PBEsol run on ordered In0.5Ga0.5N [R3m] finished: theoretical direct band gap = 0.188 eV [experiment: In0.5Ga0.5N (alloy, wurtzite, P63mc): band gap 1.75 eV (film, 295 K, optical absorption)]
PBEsol run on NiAs-type MgS finished: theoretical direct band gap = 3.505 eV
HSE06 run on Mg3PBr3 [Pm], on the lattice of Mg3PCl3 finished: theoretical direct band gap = 2.929 eV
HSEsol run on Ga2AgNaTe4 [I-4], biaxial ε∥ = -2.25%, (001) plane finished: theoretical direct band gap = 1.712 eV, total energy per atom referenced to zero strain = 3.448 meV atom⁻¹, average of the two in-plane principal stresses (tension taken as positive) = -0.805 GPa